Computed values

Calculations on FeCr2Se4 (iron chromium selenide) (C2/m, No. 12) with r²SCAN yield a volume of 19.4 Å³/atom.

Calculations on Ga4SnSe7 (gallium tin selenide) (Pc, No. 7) with r²SCAN+rVV10 yield a volume of 26.4 Å³/atom. When it is measured, the volume is 26.25 Å³/atom (293 K, diffraction).

Calculations on LiRhPdSi (lithium rhodium palladium silicide) (F-43m, No. 216) with r²SCAN yield a volume of 12.3 Å³/atom.

Calculations on CaFeO2 (P-421m) with r²SCAN+U yield a volume of 12.8 Å³/atom. In experiments on CaFeO2 (P4/mmm), the volume is 12.69 Å³/atom (diffraction).

With r²SCAN, we obtain for intermetallic VWFe (P4/nmm, No. 129) a volume of 13.8 Å³/atom.

Calculations on ScAlGe2 (scandium aluminum germanide) (I4/mmm, No. 139) with r²SCAN yield a volume of 17.7 Å³/atom.

With r²SCAN, we obtain for Sc5In4Al (P4/mmm) a volume of 21.7 Å³/atom.

Calculations on MgHf2Ru5B2 (magnesium hafnium ruthenium boride) (P4/mbm, No. 127) with r²SCAN yield a volume of 13.5 Å³/atom.

Calculations on Sc4O (Cmce) with r²SCAN yield a volume of 19.4 Å³/atom.

With r²SCAN, we obtain for ordered Ta0.5Nb1.5GaB (P3m1, No. 156) a volume of 15.1 Å³/atom.

With r²SCAN+rVV10, we obtain for CsAgBiCl6 (cesium silver bismuth chloride) (C2, No. 5) a volume of 34.8 Å³/atom.

Calculations on Ag8 S6 Si1 (Pna2_1, No. 33) with r²SCAN yield a volume of 19.8 Å³/atom. In the lab, Ag8 S6 Si1 (Pna21) shows a volume of 19.59 Å³/atom (diffraction).